{"formula": "Pb₃GeSe₄", "sg": "I4/mmm, no. 139", "xc": "rev-vdW-DF2", "density [g/cm³]": 7.557, "mean distance to the nearest neighbour [Å]": 2.955, "lattice constant a [Å]": 6.066, "lattice constant c [Å]": 12.06, "mean distance from Pb to its 6 nearest neighbours [Å]": 3.048, "mean distance from Ge to its 6 nearest neighbours [Å]": 2.971}
{"formula": "HfZrGe2O8", "sg": "Pm", "xc": "PBEsol", "density [g/cm³]": 4.202, "mean distance to the nearest neighbour [Å]": 1.831, "lattice constant a [Å]": 6.167, "lattice constant b [Å]": 3.841, "lattice constant c [Å]": 9.059, "β of the conventional cell [°]": 90.00}
{"formula": "geikielite (MgTiO3)", "sg": "R-3", "expt.": "density 4 g/cm³, a = 5.056, c = 13.902 Å (geikielite, powder, 298 K, average of database entries)", "xc": "rev-vdW-DF2", "density [g/cm³]": 3.862, "mean distance to the nearest neighbour [Å]": 1.908, "lattice constant a [Å]": 5.072, "lattice constant c [Å]": 13.91, "mean distance from Mg to its 3 nearest neighbours [Å]": 2.050}
{"formula": "ordered In₂.₅Al₀.₅BP₄", "sg": "Pm, no. 6", "xc": "PBEsol", "density [g/cm³]": 4.343, "mean distance to the nearest neighbour [Å]": 2.251, "lattice constant a [Å]": 7.786, "lattice constant b [Å]": 3.857, "lattice constant c [Å]": 11.08, "β of the conventional cell [°]": 90.84}
{"formula": "ordered Ga₀.₅Al₀.₅As₀.₅P₀.₅", "sg": "I2₁2₁2₁, no. 24", "xc": "PBE", "density [g/cm³]": 3.792, "mean distance to the nearest neighbour [Å]": 2.411, "lattice constant a [Å]": 5.623, "lattice constant b [Å]": 5.624, "lattice constant c [Å]": 11.22, "mean distance from P to its 4 nearest neighbours [Å]": 2.393}
{"formula": "chalcopyrite magnesium silicon arsenide", "expt.": "a = 5.908, c = 10.6 Å", "xc": "PBEsol", "density [g/cm³]": 3.603, "mean distance to the nearest neighbour [Å]": 2.421, "lattice constant a [Å]": 5.932, "lattice constant c [Å]": 10.59, "mean distance from As to its 2 nearest neighbours [Å]": 2.356}
{"formula": "Ga₃Co", "sg": "P4₂/mnm, no. 136", "expt.": "a = 6.26, c = 6.48 Å (Ga3Co type, tP16)", "xc": "PBEsol", "density [g/cm³]": 7.283, "mean distance to the nearest neighbour [Å]": 2.349, "lattice constant a [Å]": 6.191, "lattice constant c [Å]": 6.379, "mean distance from Co to its 8 nearest neighbours [Å]": 2.402}
{"formula": "MgZnHf2O6", "sg": "R3", "xc": "PBE", "density [g/cm³]": 7.691, "mean distance to the nearest neighbour [Å]": 2.035, "lattice constant a [Å]": 5.310, "lattice constant c [Å]": 14.39, "mean distance from Zn to its 3 nearest neighbours [Å]": 2.025, "mean distance from Mg to its 3 nearest neighbours [Å]": 2.048}
{"formula": "ScTiAl2O6", "sg": "R3", "xc": "PBEsol", "density [g/cm³]": 4.178, "mean distance to the nearest neighbour [Å]": 1.908, "lattice constant a [Å]": 5.018, "lattice constant c [Å]": 13.28, "mean distance from Sc to its 6 nearest neighbours [Å]": 2.116, "mean distance from Ti to its 6 nearest neighbours [Å]": 2.048}
{"formula": "In4As3Sb", "sg": "P-43m", "xc": "r2SCAN", "density [g/cm³]": 5.544, "mean distance to the nearest neighbour [Å]": 2.682, "lattice constant a [Å]": 6.226, "mean distance from As to its 4 nearest neighbours [Å]": 2.668}
{"formula": "ordered Hf₂Si₂PI₀.₅Cl₀.₅", "sg": "I4mm, no. 107", "xc": "PBEsol", "density [g/cm³]": 8.232, "mean distance to the nearest neighbour [Å]": 2.633, "lattice constant a [Å]": 5.003, "lattice constant c [Å]": 16.94, "mean distance from I to its 13 nearest neighbours [Å]": 3.173, "mean distance from Cl to its 13 nearest neighbours [Å]": 3.217}
{"formula": "PbSnCGe", "sg": "R3m, no. 160", "xc": "PBEsol", "density [g/cm³]": 7.714, "mean distance to the nearest neighbour [Å]": 2.345, "mean distance from Pb to its nearest neighbour [Å]": 2.360, "mean distance from Sn to its nearest neighbour [Å]": 2.126}